Within rev-vdW-DF2, As2Te3 (space group C2) is found to have a cell volume per atom of 29.9 Å^3/atom. Measurements on As2Te3 (C2/m) find a volume of 28.47 Å³/atom (diffraction).

Within HSE06 hybrid DFT, Li5CuO4 (space group C2/m, No. 12) is found to have a theoretical bandgap energy of 2.68 eV.